- CaLaCo2Si4 (Amm2): r2SCAN formation energy -0.6 eV per atom
- Zr₂SnP (P6₃/mmc): HSE06 (remark: doubtful: it includes the strain energy of another functional's geometry) formation energy -1.1 eV per atom
- Zr₂PbC (P6₃/mmc): PET-OMat-S (machine-learned potential) formation energy -0.7 eV per atom
- Ba3Sr3Zn2CdIn3 (Imm2): HSE06 formation energy -0.3 eV per atom
- Al5B2P2As5 (R3m): MACE-MPA-0 (machine-learned potential) formation energy -0.2 eV per atom
- Hf2Ni2GaBi (P-4m2): r2SCAN formation energy -0.5 eV per atom
- VSi₂ (Pnma): MS0 formation energy -0.1 eV per atom; vs observed: VSi2 (hexagonal, P6222): formation enthalpy = -125.6 kJ/mol
- Pd2C (I4/mcm): PBEsol formation energy 0.9 eV per atom
- Cd3HgZnS5 (R3m): r2SCAN formation energy -0.7 eV per atom
- U₂NiZnSn₂ (P6̄m2): PBEsol formation energy -0.1 eV per atom
- IrSn (Cmcm): r2SCAN formation energy -0.3 eV per atom
- In₄Ga₃P₆Sb (R3m): r2SCAN formation energy -0.4 eV per atom
- C₁₂H₁₆Cl₂AuN₄O₂ (P1̄): PBEsol (remark: doubtful: it includes the strain energy of another functional's geometry) formation energy -0.2 eV per atom
- Ca₃Y (P4/nmm): r2SCAN formation energy 0.0 eV per atom
- Hf₃Se₅Te (R3): RPA@r2SCAN formation energy -1.4 eV per atom
- TeO2 (P-421m): HSE06+D3(BJ) (remark: doubtful: it includes the strain energy of another functional's geometry) formation energy -1.0 eV per atom; vs observed: TeO2 (P41212): formation enthalpy = -322.7 kJ/mol